Computed values

At the GGA-PBEsol level, Cu2ZnSnS4 in I-4 shows a mean atomic volume of 19 Å³/atom. Experimentally, it has a volume of 20.02 Å³/atom (293 K, diffraction).